{"formula": "Li4CuBr5", "sg": "R3m", "xc": "r2SCAN+D4", "mean atomic volume [Å³/atom]": 24.0}
{"formula": "Rh3Zn2Sb", "sg": "P-3m1", "xc": "GGA-PBEsol", "mean atomic volume [Å³/atom]": 14.3}
{"formula": "Y3ZrO", "sg": "Pm-3m", "xc": "LDA", "mean atomic volume [Å³/atom]": 21.0}
{"formula": "HfPdAgSi2", "sg": "I-4m2", "xc": "r²SCAN", "mean atomic volume [Å³/atom]": 16.1}
{"formula": "Ta3TiC4", "sg": "Pmmm", "xc": "GGA-PBEsol", "mean atomic volume [Å³/atom]": 10.7}
{"formula": "Be3PbS3Se", "sg": "P3m1", "xc": "B3LYP", "mean atomic volume [Å³/atom]": 19.5}
{"formula": "Au6InSn", "sg": "Fm-3m", "xc": "GAM", "mean atomic volume [Å³/atom]": 20.0}
{"formula": "VAu2", "sg": "I4/mmm", "xc": "r²SCAN", "remark": "not the ground state", "mean atomic volume [Å³/atom]": 16.7, "experiment": "VAu2 (Cmcm): volume = 15.93 Å³/atom (diffraction)"}
{"formula": "Ag2CdSiSTe3", "sg": "Cm", "xc": "B3LYP", "mean atomic volume [Å³/atom]": 30.9}
{"formula": "FeCoS2", "sg": "P-4m2", "xc": "rVV10", "mean atomic volume [Å³/atom]": 16.2}
{"formula": "AgNCO", "sg": "P21/m", "xc": "PET-MAD-S 1.6+D3(BJ) (machine-learned potential)", "mean atomic volume [Å³/atom]": 14.0, "experiment": "volume = 14.89 Å³/atom (diffraction)"}
{"formula": "Y3PbC", "sg": "Pm-3m", "xc": "PET-OMAD-S (machine-learned potential)", "mean atomic volume [Å³/atom]": 22.9}